First-principles data

Compound & Symmetry & Case & Theory & Remark & Result & measured \\
\hline
copper(I) tetracyanoborate & No. 215 & fluorine-on-boron substitution, substituted fraction x = 1/4 & DFT (PBEsol) & doubtful: a label or description may not fit the structure that was computed & theoretical largest energy gap near the Fermi level 1.698 eV; theoretical electronic gap between occupied and empty levels 1.698 eV & - \\
RbAgSiF$_{6}$ & No. 149 & neutral helium interstitial, 27 atoms/cell & HSEsol & - & theoretical largest energy gap near the Fermi level 5.394 eV; theoretical electronic gap between occupied and empty levels 5.394 eV & - \\
GaSH & P1 & P substituting for S (site 1 of 2), 1 in 8 & GW (G₀W₀@r2SCAN) & - & theoretical largest energy gap near the Fermi level 1.789 eV; theoretical electronic gap between occupied and empty levels 0.935 eV & - \\
InGa$_{7}$Sb$_{8}$ & No. 8 & bismuth-on-antimony substitution (site 8 of 8), substituted fraction x = 1/24 & HSE06 hybrid DFT & - & theoretical largest energy gap near the Fermi level 0.350 eV; theoretical electronic gap between occupied and empty levels 0.350 eV & - \\
Ba$_{3}$HfSn$_{2}$O$_{9}$ & No. 164 & germanium-on-tin substitution, substituted fraction x = 1/6 & evGW0@r2SCAN & - & theoretical largest energy gap near the Fermi level 4.582 eV; theoretical electronic gap between occupied and empty levels 4.582 eV & - \\
W2Se3Te & - & S substituting for Se (site 1 of 3) in a sheet, 8.33% S & HSE06 hybrid DFT & - & theoretical largest energy gap near the Fermi level 0.307 eV; theoretical electronic gap between occupied and empty levels 0.307 eV & - \\
RbGaBr$_{6}$ & No. 1 & chlorine-on-bromine substitution (site 1 of 6), Cl doping level: 5.56% & HSE06 hybrid DFT & - & theoretical largest energy gap near the Fermi level 3.446 eV; theoretical electronic gap between occupied and empty levels 3.446 eV & - \\
Mg$_{2}$Cd$_{3}$SSe$_{4}$ & No. 44 & neutral vacancy on the cadmium sublattice (next to 1 S and 3 Se), 30 atoms/cell & DFT (PBEsol) & doubtful: it relaxed to a cell whose proportions differ from the given one's by over 8% & theoretical largest energy gap near the Fermi level 1.332 eV; theoretical electronic gap between occupied and empty levels 0.000 eV & - \\
HgZn$_{4}$SSe$_{4}$ & No. 160 & phosphorus-on-selenium substitution (site 1 of 4), substituted fraction x = 1/12 & DFT (PBEsol) & - & theoretical largest energy gap near the Fermi level 0.443 eV; theoretical electronic gap between occupied and empty levels 0.000 eV & - \\
CuCNS & P63mc & - & optB88-vdW & - & theoretical largest energy gap near the Fermi level 2.032 eV; theoretical electronic gap between occupied and empty levels 2.032 eV & band gap 3.6 eV \\
SrCa$_{5}$S$_{6}$ & No. 12 & bromine-on-sulfur substitution (site 2 of 2), substituted fraction x = 1/24 & HSE06 hybrid DFT & - & theoretical largest energy gap near the Fermi level 3.419 eV; theoretical electronic gap between occupied and empty levels 0.000 eV & - \\
Pb2As3O6Br & P21/m & Sn substituting for As (site 1 of 3), 1 in 12 & HSE06 hybrid DFT & - & theoretical largest energy gap near the Fermi level 2.157 eV; theoretical electronic gap between occupied and empty levels 1.465 eV; cell spin magnetic moment 1 Bohr magnetons & - \\
K$_{2}$H$_{2}$MnOF$_{5}$ & No. 11 & neutral vacancy on the fluorine sublattice (next to 1 H and 1 Mn), 44 atoms/cell & HSE06 hybrid DFT & not the ground state; doubtful: the result may owe much to the strain of another method's geometry & theoretical largest energy gap near the Fermi level 1.414 eV; theoretical electronic gap between occupied and empty levels 0.539 eV & - \\
Na$_{5}$PuO$_{6}$ & No. 12 & - & HSE06 hybrid DFT & - & theoretical largest energy gap near the Fermi level 3.442 eV; theoretical electronic gap between occupied and empty levels 3.442 eV; largest on-site spin moment 1.312 Bohr magnetons & - \\
KTlSe2 & I4/mcm & Pb substituting for Tl, 1 in 8 & DFT (PBEsol) & - & theoretical largest energy gap near the Fermi level 0.397 eV; theoretical electronic gap between occupied and empty levels 0.000 eV & - \\
zinc selenite & No. 62 & bismuth-on-zinc substitution, substituted fraction x = 1/8 & DSH & - & theoretical largest energy gap near the Fermi level 3.034 eV; theoretical electronic gap between occupied and empty levels 1.945 eV; cell spin magnetic moment 1 Bohr magnetons; largest on-site spin moment 0.201 Bohr magnetons & - \\